Computed values

1. cubic La6PbBiO2 (space group Fm-3m): r2SCAN volume per atom 26.2 Å^3/atom
2. cubic K3AlF6: r²SCAN+rVV10 volume per atom 15.3 Å^3/atom
3. NaAs4O6Br (space group P-31m): r²SCAN+rVV10 volume per atom 16.6 Å^3/atom [measured: NaAs4O6Br (Pnma): volume 16.65 Å³/atom (diffraction)]
4. trigonal SnB2O3F2 (space group P31m): r²SCAN+rVV10 volume per atom 10.2 Å^3/atom
5. trigonal LiHfSe2 (space group P-3m1): r²SCAN+rVV10 volume per atom 19.5 Å^3/atom
6. trigonal Ba2HgTeF4 (space group P3m1): rev-vdW-DF2 volume per atom 24.7 Å^3/atom
7. cubic Pd15Al16 (space group Fm-3m): r2SCAN volume per atom 14.5 Å^3/atom
8. rhombohedral RbAl2TaO6 (space group R-3): r2SCAN volume per atom 15.0 Å^3/atom